RhSeCl (P63mc): calculated and measured properties

Band gap. In the lab it is 1.4 eV (powder, 295 K, transmission EELS onset). Calculations give 2.20 eV with HSE, 1.73 eV with TASK, 1.46 eV with r2SCAN+rVV10, 2.25 eV with GLLB-SC, 2.23 eV with GW (G₀W₀@r2SCAN) and 1.63 eV with r²SCAN.